Compound; Symmetry; System; Method; Result; expt.
Co2LiO4; I41/amd; -; HSE06; "largest atomic moment 1.01 μB; magnetisation 0.19 T; lead of parallel spins over the best other order 11 meV per magnetic atom"; -
ScRhO3; R-3; no spin; r2SCAN; energy of formation -2.3 eV/atom; -
Ba3Sn2O5S2; I4/mmm; -; r2SCAN; "density 6.08 g/cm³; energy above competing phases 32 meV/atom; cohesive energy 5.00 eV/atom"; -
LuLaSe2; Fd-3m; -; r2SCAN; volume 25 Å³/atom; -
CeSc2Si2H; I4/mmm; -; r2SCAN; volume 18 Å³/atom; -
Co5O8; C2; -; r2SCAN+U; "density 5.45 g/cm³; energy above competing phases 99 meV/atom"; -
C7H12N2Cl2; Cmcm; -; r2SCAN+D4; "density 1.35 g/cm³; energy above competing phases 243 meV/atom"; -
NiFeO2(OH)2; P1; -; r2SCAN+rVV10; "density 4.86 g/cm³; energy above competing phases 16 meV/atom; cohesive energy 4.52 eV/atom"; -
CoZnSr3O6; R-3c; -; r2SCAN; energy of formation -2.3 eV/atom; -
S18Cl2; C2; -; r2SCAN+D4; energy of formation 0.0 eV/atom; -
2H-barium manganite; P63/mmc; start: r²SCAN; spin-polarised G₀W₀@r2SCAN; margin from the conduction edge up to the lowest empty d level by G0W0 from r2SCAN 0.00 eV; -
PdMnBaAs2; P4/mmm; -; PBE; "largest atomic moment 3.49 μB; magnetisation 0.00 T; size of the spin polarisation at Fermi level 0.0 %; lead of parallel spins over the best other order -345 meV per magnetic atom"; -
Au2PdMn6; Immm; double counting: fixed, kelvin: 600; PBEsol+DMFT at 600 K with a fixed double counting, paramagnetic; "paramagnet's gap by DMFT 0.0 eV; paramagnet's largest lasting local moment along one axis by DMFT 3.8 μB; largest instantaneous local moment along one axis by DMFT 3.86 μB"; -
Pb2K2S3; I213; -; r2SCAN+rVV10; volume 30 Å³/atom; -
LiSbS2; Pnma; -; r2SCAN; "density 3.57 g/cm³; energy above competing phases -14 meV/atom; cohesive energy 3.30 eV/atom"; -
CuLi2KSe2; P4/nmm; -; r2SCAN; "density 3.75 g/cm³; energy above competing phases 81 meV/atom; cohesive energy 3.21 eV/atom"; -
BiCaO2Br; P21/m; -; HSE06; calculated band gap 4.5 eV; -
BeCd4Se5; I-4; -; r2SCAN+rVV10; calculated least direct gap 1.48 eV; -
NaLi4Ba; F-43m; -; r2SCAN; "largest atomic moment 0.06 μB; magnetisation 0.02 T; size of the spin polarisation at Fermi level 39 %; lead of parallel spins over the best other order 3 meV per magnetic atom"; -
FeNiBa2O6; P4/mmm; -; r2SCAN; energy of formation -1.9 eV/atom; -
InPd2Np2; P4/mbm; -; r2SCAN; energy of formation -0.7 eV/atom; -
Fe2KCsS4; Cmc21; -; r2SCAN; volume 28 Å³/atom; -
X2-Lu2SiO5; C2/c; -; r2SCAN; "density 7.42 g/cm³; energy above competing phases -10 meV/atom; cohesive energy 7.06 eV/atom"; density 7.4 g/cm³ (Ce-activated scintillator)
VIrO4; Cc; -; HSE06; calculated least direct gap 1.06 eV; -
gold(I) chloride; Cmcm; -; r2SCAN+rVV10; net moment 0.0 μB/atom; -
LuMoCS; P63mc; -; PBE; energy of formation -0.7 eV/atom; -
uranyl chloride; R-3; -; r2SCAN+U; net moment 0.0 μB/atom; -
Th2BeSiC; R3m; no spin; r2SCAN; energy of formation -0.6 eV/atom; -
bismuth phosphate; I41/a; -; PBE; volume 12 Å³/atom; BiPO4 (P21/m): volume 13.44 Å³/atom (diffraction)
FeONBr3; Cc; -; r2SCAN; energy of formation -0.3 eV/atom; -
(111)-oriented AlY3 surface; Pm-3m; -; r2SCAN; surface energy 1.0 J/m2; -
TiTlCl3; C2/c; -; r2SCAN+U+rVV10; energy of formation -1.6 eV/atom; -